At the GGA-PBE level, ZrTiN2 [P-6m2] (remark: doubtful) shows a mean Fermi velocity of 4.299 10⁵ m/s.

At the vdW-DF2 level, HfN (hafnium nitride) [#194] (remark: doubtful) shows a mean Fermi velocity of 4.827 10⁵ m/s.

At the GGA-PBEsol level, La3Mg [Pm-3m] (remark: doubtful) shows a mean Fermi velocity of 3.344 10⁵ m/s.

At the optB88-vdW level, TiNbRu2 [Fm-3m] shows a mean Fermi velocity of 3.367 10⁵ m/s.

At the PBE+rVV10L level, CrB-type calcium monosilicide [#63] (remark: doubtful) shows a mean Fermi velocity of 3.484 10⁵ m/s.

At the PW91 level, α-cobalt (remark: doubtful) shows a mean Fermi velocity of 3.360 10⁵ m/s.

At the GGA-PBE level, MnFeSe2 [P-3m1] shows a mean Fermi velocity of 2.739 10⁵ m/s and a largest spin moment on one atom of 3.824 μB.

At the r²SCAN level, Ca$_{3}$Sr [#221] (remark: doubtful) shows a mean Fermi velocity of 3.503 10⁵ m/s.

At the AM05 level, HfZrN$_{2}$ [#187] (remark: doubtful) shows a mean Fermi velocity of 5.754 10⁵ m/s.

According to rVV10, SnCuO$_{2}$ [#99] has a mean Fermi velocity of 3.732 10⁵ m/s.

At the GGA-PBEsol level, L12 Pt3Zn [Pm-3m] (remark: doubtful) shows a mean Fermi velocity of 4.078 10⁵ m/s.

At the r²SCAN level, ZrN (zirconium nitride) [#194] (remark: doubtful) shows a mean Fermi velocity of 5.990 10⁵ m/s.

According to GGA-PBEsol, CaSn [#63] (remark: doubtful) has a mean Fermi velocity of 3.898 10⁵ m/s.

According to GGA-PBEsol, InGaNSb [#160] (remark: doubtful) has a mean Fermi velocity of 4.104 10⁵ m/s.

According to GGA-PBE, CoAg [#187] has a mean Fermi velocity of 3.410 10⁵ m/s, a spin polarisation near the Fermi level of -70.57 % and a largest spin moment on one atom of 1.852 μB.

According to optB88-vdW, InAlNSb [#156] (remark: doubtful) has a mean Fermi velocity of 3.799 10⁵ m/s.

According to DFT-LDA, beta-zirconium monosilicide [#63] (remark: doubtful) has a mean Fermi velocity of 4.894 10⁵ m/s.

According to PBE+D3(BJ), Janus PtSSe [#156] has a mean Fermi velocity of 4.122 10⁵ m/s.

According to DFT-LDA, FeMn [#221] has a mean Fermi velocity of 2.892 10⁵ m/s, a spin polarisation near the Fermi level of 52.87 % and a largest spin moment on one atom of 1.521 μB.

According to WC, Au [Im-3m] has a mean Fermi velocity of 14.05 10⁵ m/s.

At the GGA-PBEsol level, L21 Co$_{2}$FeAl shows a mean Fermi velocity of 5.974 10⁵ m/s and a largest spin moment on one atom of 2.689 μB. In the lab, CoFe0.5Al0.5 (Pm-3m) shows an ordered moment of 2.68 μB (film, 10 nm, for Fe, 300 K, XMCD sum rules).

At the r²SCAN level, EuSrO2 [P4/mmm] shows a mean Fermi velocity of 1.194 10⁵ m/s and a largest spin moment on one atom of 6.682 μB.

At the GGA-PBE level, hexagonal close-packed rhenium (remark: doubtful) shows a mean Fermi velocity of 4.999 10⁵ m/s.

At the GGA-PBEsol level, L12 TiPt3 [Pm-3m] shows a mean Fermi velocity of 2.774 10⁵ m/s.

At the rSCAN level, hcp magnesium (remark: doubtful) shows a mean Fermi velocity of 9.226 10⁵ m/s.

According to LDA (VWN), VPt$_{3}$ [#221] (remark: doubtful) has a mean Fermi velocity of 2.376 10⁵ m/s.

At the GGA-PBE level, BaSi (barium monosilicide) [#63] (remark: doubtful) shows a mean Fermi velocity of 2.896 10⁵ m/s.

At the revPBE+D3(BJ) level, Ag (silver) shows a mean Fermi velocity of 14.38 10⁵ m/s.

According to DFT-LDA, CoNiAl$_{2}$ [#123] (remark: doubtful) has a mean Fermi velocity of 3.514 10⁵ m/s.

At the r²SCAN level, AgCuAl$_{2}$ [#99] (remark: doubtful) shows a mean Fermi velocity of 7.963 10⁵ m/s.

At the GGA-PBEsol level, Al$_{2}$AsSb [#8] (remark: doubtful) shows a mean Fermi velocity of 9.296 10⁵ m/s.

At the GGA-PBEsol level, PtTe [#194] (remark: doubtful) shows a mean Fermi velocity of 6.508 10⁵ m/s.